Computed values

* Ta3Mo2CrN6 (P3m1), -0.5% biaxial strain in the (0001) plane: MACE-MPA-0 (machine-learned potential) volume 10.2 Å³ per atom
* orthorhombic Al2AsNO8 (P222): SevenNet-0+D3(BJ) (machine-learned potential) volume 14.5 Å³ per atom
* monoclinic Ag2AuSn (Pm): MACE-MPA-0 (machine-learned potential) volume 19.5 Å³ per atom
* tetragonal HfSnO4 (P-4m2): DFT-PBE volume 11.8 Å³ per atom
* orthorhombic NbWCN (Pmm2), (010) in-plane biaxial strain of -4.5%: DFT-r2SCAN volume 10.1 Å³ per atom
* orthorhombic Ni3Ag3Sn2 (Pmm2): DFT-PBE volume 16.2 Å³ per atom
* orthorhombic ordered Mg0.75Zn0.25Te (Cmmm): PET-OMAD-S (machine-learned potential) volume 25.0 Å³ per atom
* Pb4SnS5 (I4/mmm), at 8 GPa: SevenNet-0 (machine-learned potential) volume 23.6 Å³ per atom
* trigonal Bi2NbTe3 (P-3m1): DFT-PBEsol volume 28.2 Å³ per atom
* cubic sodium phosphide (Fm-3m): DFT-r2SCAN volume 20.8 Å³ per atom [experiment: Na3P (P63/mmc): volume 23.32 Å³/atom (165 K, diffraction)]
* monoclinic Hf2ZrTiO8 (Cm), +1.5% uniaxial strain parallel to [001]: DFT-PBEsol volume 13.3 Å³ per atom
* orthorhombic TaNb2N3 (Immm): DFT-PBE volume 10.8 Å³ per atom
* rhombohedral ordered Ge0.4Si0.6 (R3m), (0001) in-plane biaxial strain of +2%: GFN1-xTB (tight binding) volume 23.5 Å³ per atom
* trigonal CdZn2S3 (P3m1): PET-OMat-S+D3(BJ) (machine-learned potential) volume 21.3 Å³ per atom
* BaSrHf2O6 (Pmm2), at 3 GPa: DFT-r2SCAN volume 13.9 Å³ per atom
* tetragonal Sn4C3Ge (P-4m2): PBE+D3(BJ) volume 19.0 Å³ per atom
* trigonal ZrSnS2Se2 (P3m1), -1% uniaxial strain parallel to [1-100]: PBE+D3(BJ) volume 23.4 Å³ per atom
* tetragonal LiFe2ZnAs2 (P4mm), -1% uniaxial strain parallel to [001]: MACE-MPA-0 (machine-learned potential) volume 14.4 Å³ per atom
* WNb3 (Pmma): DFT-PBEsol volume 16.9 Å³ per atom
* orthorhombic Ru11Ir (Pmm2): DFT-r2SCAN volume 13.5 Å³ per atom
* TiSnS4 (P-3m1), +1.6% biaxial strain in the (0001) plane: PBE+D3(BJ) volume 20.9 Å³ per atom
* Ni6InAs (P4/mmm): MACE-MPA-0 (machine-learned potential) volume 12.3 Å³ per atom
* K2AgGaF6 (Fm-3m): DFT-PBEsol volume 15.4 Å³ per atom
* orthorhombic Hf3MoN2 (Imm2): DFT-PBE volume 14.8 Å³ per atom
* monoclinic HfZrMo2C4 (C2/m): MACE-MPA-0 (machine-learned potential) volume 11.4 Å³ per atom
* tetragonal In2AlSbAs2 (I-4m2): PET-MAD-S 1.6 (machine-learned potential) volume 28.4 Å³ per atom
* rhombohedral magnesium metasilicate (R3c), -1.6% uniaxial strain parallel to [1-100]: PBE+D3(BJ) volume 8.5 Å³ per atom [experiment: unstrained MgSiO3 (Pbca): volume 10.42 Å³/atom (diffraction)]
* rhombohedral AgAsSe2 (R-3m), at a pressure of 2 GPa: SevenNet-l3i5 (machine-learned potential) volume 21.3 Å³ per atom [experiment: AgAsSe2 (R-3m) at ambient pressure: volume 22.54 Å³/atom (diffraction)]
* orthorhombic ZrNbN2 (Amm2): DFT-PBEsol volume 11.0 Å³ per atom
* orthorhombic KBeN (Cmce): r²SCAN+D4 volume 13.4 Å³ per atom
* InGaAlN3 (Cm), -1% biaxial strain in the (001) plane: PET-OMat-S (machine-learned potential) volume 12.5 Å³ per atom
* FePt2Li (P4/mmm): DFT-PBEsol (remark: not the ground state) volume 13.2 Å³ per atom